Q: What does r²SCAN+rVV10 give for YCo2SiSb [I4mm, #107]?
A: The density of states within about 0.2 eV of the Fermi level is 0.480 states/eV per atom, the spin polarisation near the Fermi level is 4.83 % and the largest spin moment on one atom is 0.826 μB.

Task: estimate the LDA result for Ta5Ru [Cmmm, #65].
Answer: density of states within about 0.2 eV of the Fermi level 0.797 states/eV per atom

Task: estimate the HSE12s result for Al [Fm-3m].
Answer: density of states within about 0.2 eV of the Fermi level 0.352 states/eV per atom and mean Fermi velocity 15.86 10⁵ m/s

Task: estimate the HISS result for CoNiHg2 [P4/mmm, #123] (remark: not the ground state).
Answer: density of states within about 0.2 eV of the Fermi level 0.301 states/eV per atom, spin polarisation near the Fermi level 0.87 % and largest spin moment on one atom 1.958 μB

Task: estimate the HLE17 result for In4NAs3 [Amm2, #38].
Answer: density of states within about 0.2 eV of the Fermi level 0.130 states/eV per atom

Q: What does mBEEF give for Sr4ZnIn [P4/mmm, #123] (uniaxial strain ∥ [001]: +2.4%)?
A: The density of states within about 0.2 eV of the Fermi level is 0.810 states/eV per atom.

Q: What does PBEsol give for In4AlN4As [Imm2, #44]?
A: The density of states within about 0.2 eV of the Fermi level is 0.091 states/eV per atom, the shear modulus (Hill average) is 43.34 GPa, the Young's modulus (Hill average) is 115.8 GPa, the Poisson's ratio (Hill average) is 0.337, the Vickers hardness (empirical estimate) is 6.544 GPa and the longitudinal speed of sound in a polycrystal is 5.327 km/s.

Task: estimate the LDA result for Ti3Ir2NiZnAl2 [Amm2, #38].
Answer: density of states within about 0.2 eV of the Fermi level 0.595 states/eV per atom

Q: What does r²SCAN give for Hf2Sn [I4/mmm, #139]?
A: The density of states within about 0.2 eV of the Fermi level is 0.455 states/eV per atom and the mean Fermi velocity is 3.516 10⁵ m/s.

Task: estimate the r²SCAN result for TiSi (titanium monosilicide) [Cmcm, #63].
Answer: density of states within about 0.2 eV of the Fermi level 0.353 states/eV per atom, mean Fermi velocity 3.419 10⁵ m/s, Drude plasma energy (mean over directions) 3.053 eV and resistivity times mean free path, ρλ (mean over directions) 23.11 10⁻¹⁶ Ω m²

Q: What does r²SCAN give for fcc elemental silver ((111) biaxial strain, ε = +3%)?
A: The density of states within about 0.2 eV of the Fermi level is 0.260 states/eV per atom, the mean Fermi velocity is 14.73 10⁵ m/s, the Drude plasma energy (mean over directions) is 9.205 eV, the Drude plasma energy (in the basal plane) is 9.137 eV, the Drude plasma energy (along c) is 9.339 eV and the resistivity times mean free path, ρλ (mean over directions) is 8.722 10⁻¹⁶ Ω m².
When unstrained Ag (Fm-3m) is measured, the plasma energy is 9.1 eV (Drude, interband term separate), the plasma energy is 8.9 eV (Drude fit to optical data) and the plasma energy is 9.01 eV (from infrared optical properties).

Q: What does r²SCAN give for ordered Si0.5Ge0.5 [Iba2, #45]?
A: The density of states within about 0.2 eV of the Fermi level is 0.072 states/eV per atom.

Q: What does vdW-DF-cx give for 2H-niobium diselenide (strained +4.5% in shear between [1-100] and [0001])?
A: The density of states within about 0.2 eV of the Fermi level is 0.987 states/eV per atom, the energy relative to the unstrained cell is 0.756 meV/atom and the shear stress is 0.282 GPa.

Q: What does HSE06 give for IrCuZnAl [I-4m2, #119]?
A: The density of states within about 0.2 eV of the Fermi level is 0.273 states/eV per atom, the mean Fermi velocity is 9.065 10⁵ m/s, the shear modulus (Hill average) is 40.34 GPa, the Young's modulus (Hill average) is 112.1 GPa, the elastic constant C11 is 235.3 GPa and the elastic constant C12 is 103.6 GPa.

Q: What does PBEsol+SOC give for NbS (niobium monosulfide) [P63/mmc, #194] (wurtzite-type initial configuration) (remark: doubtful)?
A: The density of states within about 0.2 eV of the Fermi level is 1.063 states/eV per atom.

Q: What does vdW-DF-C09 give for Al5Ga [Cmmm, #65]?
A: The density of states within about 0.2 eV of the Fermi level is 0.406 states/eV per atom.

Q: What does r²SCAN give for MgPbSi2Sb4 [I-4, #82] (remark: doubtful: it relaxed to a cell whose proportions differ from the given one's by over 8%)?
A: The density of states within about 0.2 eV of the Fermi level is 0.119 states/eV per atom.

Q: What does BEEF-vdW give for CaZn2Ga4 [I4/mmm]?
A: The density of states within about 0.2 eV of the Fermi level is 0.311 states/eV per atom.

Q: What does HSE12s+SOC give for YAuNi [Imma] (remark: doubtful: it relaxed to a cell whose proportions differ from the given one's by over 8%)?
A: The density of states within about 0.2 eV of the Fermi level is 0.444 states/eV per atom.

Q: What does r²SCAN-L give for AgTaPt2 [Pmm2, #25]?
A: The density of states within about 0.2 eV of the Fermi level is 0.579 states/eV per atom and the mean Fermi velocity is 5.212 10⁵ m/s.

Task: estimate the rVV10 result for 3R-TaS2 [R3m] (-3% uniaxial strain along [0001], other dimensions held).
Answer: density of states within about 0.2 eV of the Fermi level 0.825 states/eV per atom, mean Fermi velocity 2.507 10⁵ m/s, energy relative to the unstrained cell 3.618 meV/atom and uniaxial stress, positive in tension -2.092 GPa

Task: estimate the BEEF-vdW result for TiRh2 [Cmmm] (-0.5% biaxial strain in the (001) plane).
Answer: density of states within about 0.2 eV of the Fermi level 0.730 states/eV per atom, energy relative to the unstrained cell 0.808 meV/atom and mean in-plane stress, positive in tension -1.518 GPa

Task: estimate the LDA result for TaPd2Ni [P4/mmm] (-3.6% biaxial strain in the (001) plane, other dimensions held).
Answer: density of states within about 0.2 eV of the Fermi level 1.551 states/eV per atom, mean Fermi velocity 2.037 10⁵ m/s, largest spin moment on one atom 0.000 μB, energy relative to the unstrained cell 70.11 meV/atom and mean in-plane stress, positive in tension -24.80 GPa

Task: estimate the HSE06 result for L12 Ni3Ge [Pm-3m, #221] ((111) biaxial strain, ε = -3%) (remark: doubtful: the average over energy may be far from the value at the Fermi level itself, and can even change the other way).
Answer: density of states within about 0.2 eV of the Fermi level 0.332 states/eV per atom

Q: What does PBEsol give for MnPd2In [Fm-3m] (+0.75% biaxial strain in the (001) plane)?
A: The density of states within about 0.2 eV of the Fermi level is 0.478 states/eV per atom, the mean Fermi velocity is 6.941 10⁵ m/s, the spin polarisation near the Fermi level is -22.64 %, the largest spin moment on one atom is 3.959 μB, the energy relative to the unstrained cell is 0.335 meV/atom and the mean in-plane stress, positive in tension is 0.259 GPa.
In the lab, unstrained MnPd2In (cubic, Fm-3m) shows an ordered moment of 4.3 μB (for Mn, 4.2 K).

Q: What does r²SCAN give for hexagonal PtSn ((0001) plane strained biaxially by +1.5%, remaining dimensions unchanged)?
A: The density of states within about 0.2 eV of the Fermi level is 0.361 states/eV per atom, the mean Fermi velocity is 10.12 10⁵ m/s, the energy relative to the unstrained cell is 8.938 meV/atom and the mean in-plane stress, positive in tension is 4.397 GPa.

Q: What does r²SCAN give for TiMoC [R-3m, #166]?
A: The density of states within about 0.2 eV of the Fermi level is 0.814 states/eV per atom, the Drude plasma energy (mean over directions) is 3.361 eV, the Drude plasma energy (in the basal plane) is 3.751 eV, the Drude plasma energy (along c) is 2.398 eV, the resistivity times mean free path, ρλ (mean over directions) is 12.76 10⁻¹⁶ Ω m² and the resistivity times mean free path, ρλ (in the basal plane) is 10.62 10⁻¹⁶ Ω m².

Q: What does PBEsol give for RuNiCuAl2 [I4mm, #107] (uniaxial strain ∥ [110]: +1.2%)?
A: The density of states within about 0.2 eV of the Fermi level is 0.450 states/eV per atom, the Drude plasma energy (mean over directions) is 5.139 eV, the resistivity times mean free path, ρλ (mean over directions) is 10.31 10⁻¹⁶ Ω m², the energy relative to the unstrained cell is 1.391 meV/atom and the uniaxial stress, positive in tension is 2.961 GPa.

Q: What does MS-B86bl give for LuCo2Ge2 [I4/mmm, #139] (+3% axial strain along [001] at fixed cross-section)?
A: The density of states within about 0.2 eV of the Fermi level is 0.375 states/eV per atom.

Q: What does r²SCAN+rVV10 give for VMoSi2 [Pmm2, #25] (in the TiMoSi2 lattice)?
A: The density of states within about 0.2 eV of the Fermi level is 0.695 states/eV per atom, the mean Fermi velocity is 4.305 10⁵ m/s, the Drude plasma energy (mean over directions) is 5.483 eV and the resistivity times mean free path, ρλ (mean over directions) is 8.922 10⁻¹⁶ Ω m².

Q: What does HISS give for Au2AgZn [P4/mmm, #123]?
A: The density of states within about 0.2 eV of the Fermi level is 0.233 states/eV per atom and the mean Fermi velocity is 12.43 10⁵ m/s.

Task: estimate the HSE06 result for Nb2TaMo [C2/m, #12].
Answer: density of states within about 0.2 eV of the Fermi level 0.916 states/eV per atom and mean Fermi velocity 6.227 10⁵ m/s